{"formula": "TeSe", "sg": "P1", "xc": "r²SCAN", "remark": "doubtful: it relaxed to a cell whose proportions differ from the given one's by over 8%", "Voigt–Reuss–Hill shear modulus [GPa]": 9.68, "aggregate Young's modulus Y (VRH) [GPa]": 24.09, "ν_VRH": 0.244, "longitudinal sound velocity v_l (polycrystalline) [km/s]": 2.313, "isotropic aggregate V_S [km/s]": 1.347}
{"formula": "GeP (germanium monophosphide)", "sg": "R-3m, #166", "case": "at the lattice parameters of SiP", "xc": "LDA", "theoretical E_gap [eV]": 0.00, "experimental value": "unstrained GeP (C2/m): band gap = 0.9 eV"}
{"formula": "Ga7AlN8", "sg": "Cm, #8", "case": "8 GPa", "xc": "mBJ", "m_h* (harmonic average over directions) [mₑ]": 0.729}
{"formula": "Zn2Hg2SSe3", "sg": "R3m, #160", "xc": "PBE0", "theoretical E_g (direct) [eV]": 1.313}
{"formula": "HfSiO4 (hafnium orthosilicate)", "sg": "F-43m, #216", "case": "ε_[110] = -1.2%, uniaxial", "xc": "r²SCAN", "min. optical phonon freq. at Γ (imag. as negative) [cm-1]": 19.48, "relative permittivity ε_r (electronic contribution, averaged over directions)": 2.156, "mean long-wavelength refractive index": 1.468, "experimental value": "unstrained HfSiO4 (phase not stated): electronic permittivity = 3.8"}
{"formula": "Pb4Se3Te", "sg": "Cmmm", "xc": "HSE06", "remark": "doubtful: it includes the strain energy of another functional's geometry", "configurational energy (Imm2 ordering taken as zero) [meV per atom]": -5.477}
{"formula": "VHfS4", "sg": "I-4, #82", "xc": "r²SCAN", "maximum local spin moment [μ_B]": 1.026}
{"formula": "Zr2Ti2Zn", "sg": "Cmmm", "xc": "r²SCAN", "incompressibility [GPa]": 102}
{"formula": "ScIn3AlN5", "sg": "Imm2, #44", "xc": "GAM", "cell volume per atom [Å^3/atom]": 14.8}
{"formula": "Sc2PSb", "sg": "P6_3/mmc, #194", "xc": "TM", "heat of formation [eV/atom]": -1.25}
{"formula": "CS2", "sg": "Pbcn", "case": "at 6 GPa", "xc": "r2SCAN+D3(BJ)", "theoretical E_gap [eV]": 1.92}
{"formula": "CoCrRhSe4", "sg": "Cm", "case": "spins 120° spiral", "xc": "LDA", "maximum local spin moment [μ_B]": 2.382, "total energy with respect to the solution started from parallel spins [meV per Cr atom]": 1.837}
{"formula": "Mn2Rh3Ge", "sg": "P-3m1, #164", "case": "6 GPa", "xc": "PBEsol", "incompressibility [GPa]": 247}
{"formula": "Cs2Hg2Te3", "sg": "C2/m, #12", "case": "shear strain of +1.5% between the [100] and [010] directions", "xc": "PET-OMat-S (machine-learned potential)", "total energy per atom referenced to zero strain [meV per atom]": 0.189, "shear stress [GPa]": 0.091}
{"formula": "Y2Pt5P2", "sg": "P4/mmm", "case": "on the lattice of Y2Rh5P2", "xc": "HSE06", "near-Fermi-level density of states (DOS, window half-width ≈ 0.2 eV) [states/eV per atom]": 0.210}
{"formula": "RbNa2Tl3I6", "sg": "C2/m, #12", "xc": "HSE06", "⟨d_NN⟩ (Na site, 6-fold coordination) [Å]": 3.341}